Computed values

TiMo3N4 (space group P-3m1), -1% (0001) biaxial strain by LDA -> theoretical Eg 0.00 eV
w-BN (space group P63mc), +0.5% uniaxial strain along [0001] by HSE06@PBE -> theoretical Eg 6.57 eV [lab value: unstrained BN (phase not stated): band gap = 6.4 eV (300 K, indirect)]
Si3Ge2Sn (space group P3m1), uniaxial strain ε = -1% along [1-100] by PW91 -> theoretical Eg 0.00 eV
PtNiSi (space group F-43m), -3% (110) biaxial strain by PBE -> theoretical Eg 0.00 eV [lab value: unstrained PtNiSi (P-62m): band gap = 0 eV (metallic, no gap)]
α-CsPbI3 (space group Pm-3m), at a pressure of 1 GPa by HSE06@PBE -> theoretical Eg 1.54 eV
4H-SiC (space group P63mc), -1% biaxial strain in the (0001) plane by GLLB-SC -> theoretical Eg 3.54 eV [lab value: unstrained SiC (4H, P63mc): band gap = 3.3 eV (approximate)]
SnPbCd2Zn4Te8 (space group Pm) by r²SCAN -> theoretical Eg 1.10 eV
CoCl2 (space group C2/m), in the FeCl2 lattice by rev-vdW-DF2 -> theoretical Eg 0.15 eV [lab value: unstrained CoCl2 (R-3m): optical gap = 3.35 eV (single crystal, charge-transfer absorption edge)]
Pd5AuSn2 (space group Amm2), at a pressure of 4 GPa by optB88-vdW -> theoretical Eg 0.00 eV
Si-III, biaxially strained by +2% in the (001) plane, cell otherwise fixed by SCC-DFTB (tight binding) -> theoretical Eg 0.00 eV [lab value: unstrained Si (BC8, Ia-3): band gap = 0.03 eV (direct)]
CaPb2Bi2 (space group P-3m1) by HSE06 -> theoretical Eg 0.00 eV
GaP, +0.8% (001) biaxial strain by PBE+D3 -> theoretical Eg 1.49 eV [lab value: unstrained GaP (zinc blende, F-43m): band gap = 2.26 eV (indirect)]
HMnO2 (space group P21/c) by LDA -> theoretical Eg 0.00 eV
CuGaCr2Se6 (space group R3), uniaxial strain ε = +0.5% along [0001] by HSEsol -> theoretical Eg 0.00 eV
spinel CdCr2S4 (space group Fd-3m), spins alternating (001) planes by PBEsol -> theoretical Eg 0.73 eV [lab value: CdCr2S4 (Fd-3m): optical gap = 1.57 eV (optical absorption edge at room temperature)]
LiPSe2 (space group Cc), biaxially strained by +2.4% in the (100) plane, cell otherwise fixed by HSE06@PBE -> theoretical Eg 1.84 eV